Task: estimate the r²SCAN result for AlAgTe2 [I-42d, #122] (remark: without LO-TO splitting).
Answer: highest-frequency Γ mode without LO–TO splitting 313 cm-1

Q: What does HSE give for VCrO4 [Cmmm, #65] (optimized from a Cmmm geometry)?
A: The largest single-site spin moment (m_max) is 2.697 Bohr magnetons.
When VCrO4 (Cmcm) is measured, the ordered moment is 2.1 μB (powder, for Cr, 4.2 K, low-resolution neutron diffraction).

Task: estimate the PET-OMat-S (machine-learned potential) result for Heusler Ga2IrLi.
Answer: bulk modulus 124 GPa

Q: What does r²SCAN give for MnIr [Cmmm, #65] (remark: not the ground state)?
A: The E_f is -0.1 eV atom⁻¹.

Q: What does PBE0@PBE give for GaAl2N3 [Cm]?
A: The theoretical band gap is 5.3 eV.
Measurements on GaAl2N3 (alloy, P63mc) find a band gap of 4.87 eV (film, optical transmittance and reflectance).

Q: What does PET-OMAD-S (machine-learned potential) give for ordered Sc0.5In0.5N [P4/mmm, #123]?
A: The V/N is 12 Å³/atom.

Task: estimate the GGA-PBEsol result for a 2D slab of ScGe2SbS5 (strained +1% along both in-plane axes).
Answer: total energy per atom referenced to zero strain 1.610 meV/atom and average in-plane stress (tensile positive) 1.828 N/m

Q: What does GGA-PBEsol give for Mn2GeMoO7 [Cm, #8] ((001) in-plane biaxial strain of -3%)?
A: The maximum first-shell Ge–neighbour separation r_max is 1.784 angstrom and the strain perpendicular to the (001) plane is 3.383 %.

Q: What does SevenNet-l3i5 (machine-learned potential) give for Sn2PbSe3 [P-3m1, #164] ([0001] axis strained by -4.5%, remaining dimensions unchanged) (remark: without LO-TO splitting)?
A: The highest-frequency Γ mode without LO–TO splitting is 157 cm-1.

Q: What does LDA give for TaWSe2Te2 [P3m1, #156] (external pressure of 8 GPa)?
A: The theoretical band gap is 0.0 eV.

Task: estimate the r2SCAN+SOC result for ReMoS3Se [P3m1, #156] ((0001) in-plane biaxial strain of +1.5%).
Answer: N(E) within ~0.2 eV of E_F 0.465 states/eV per atom

Q: What does LDA give for GaAlNP [P3m1] (+3% uniaxial strain along [0001], other dimensions held)?
A: The theoretical band gap is 0.0 eV.